Simulation summary

monoclinic Na₂H₂OSe (space group Pm, monoclinic) by mBJ → theoretical smallest direct gap 4.009 eV
monoclinic In₅P₄As (space group Cm, monoclinic) by HSE06@PBE → theoretical band gap 1.0 eV
tetragonal SnCdO₂ (space group P4mm, tetragonal) by r²SCAN+D3(BJ) (remark: without LO-TO splitting) → top optical phonon 501 cm⁻¹
monoclinic magnesium metagermanate (space group Cm, monoclinic) by PBE → energy of formation -1.9 eV per atom [observed: MgGeO3 (phase not stated): formation enthalpy -1208.3 kJ/mol (298 K)]
cubic Au₄NF (space group P-43m, cubic) by PBE+D3(BJ) → volume 19 Å³ per atom
tetragonal VTiO₄ (space group I-4m2, tetragonal) by LDA → net moment 0.2 μB per atom
rhombohedral AlGaAsSb (space group R3m, rhombohedral) by LDA (remark: without LO-TO splitting) → top optical phonon 329 cm⁻¹
tetragonal Ga₂BiLaO₆ (space group P4/mmm, tetragonal) by SevenNet-0 (machine-learned potential) → bulk modulus 174 GPa
trigonal Zn₃SnO₄ (space group P3m1, trigonal) by PBEsol (remark: doubtful: it includes the strain energy of another functional's geometry) → energy of formation -1.3 eV per atom
monoclinic W₂GaCuO₈ (space group C2/c, monoclinic), (100) in-plane biaxial strain of +2% by PET-MAD-S 1.6 (machine-learned potential) → volume 11 Å³ per atom
hexagonal Sn₂KAsBr₂ (space group P-6m2, hexagonal) by PBEsol → volume 30 Å³ per atom
AlB2-type zirconium diboride (space group P6/mmm, hexagonal) by LDA → density of states within about 0.2 eV of the Fermi level 0.105 states/eV per atom
rhombohedral bismuth telluride (space group R-3m, rhombohedral) by GFN1-xTB (tight binding) → volume 30 Å³ per atom [observed: volume 33.87 Å³/atom (diffraction)]
WVSe4 (space group P21/c), spins ferromagnetic by RPBE → density of states within about 0.4 eV of the Fermi level 0.568 states/eV per atom, spin polarisation near the Fermi level -2.43 %, largest spin moment on one atom 1.295 μB
orthorhombic TaSiCSn (space group Pmm2, orthorhombic) by PBEsol (remark: doubtful) → mean Fermi velocity 3.163 10⁵ m/s
RuCu3 (space group P-6m2) by MACE-MPA-0 (machine-learned potential) (remark: without LO-TO splitting) → top optical phonon 224 cm⁻¹
Sc4GaN5 (space group I4/mmm) by SevenNet-l3i5 (machine-learned potential) → volume 11 Å³ per atom
cubic WCuSr₂S₆ (space group Fm-3m, cubic) by PBE → volume 22 Å³ per atom
trigonal TiYSO₆ (space group P312, trigonal) by MACE-MPA-0 (machine-learned potential) → energy of formation -2.3 eV per atom
rhombohedral Ag₅PBr₂ (space group R-3m, rhombohedral) by MACE-MPA-0 (machine-learned potential) → lowest optical phonon at the zone centre (negative if imaginary) 18.57 cm⁻¹
full-Heusler InFeCo₂ by PBEsol → density 9.380 g/cm³, mean distance to the nearest neighbour 2.550 Å, lattice constant a 5.890 Å, mean distance from the In site to its 8 nearest neighbours 2.550 Å [observed: a = 5.716 Å (diffraction)]
monoclinic AlGa₅N₆ (space group Cm, monoclinic), (001) in-plane biaxial strain of -1.6% by PBEsol → theoretical band gap 2.3 eV
Na2SnPbI6 (space group P4/mmm) by PBE0@PBE → theoretical band gap 1.6 eV
tetragonal lead indium tantalate (space group P4/mmm, tetragonal) by LDA → density 9.967 g/cm³, mean distance to the nearest neighbour 2.137 Å, lattice constant a 4.048 Å, lattice constant c 8.198 Å, mean distance from the Ta site to its 6 nearest neighbours 1.996 Å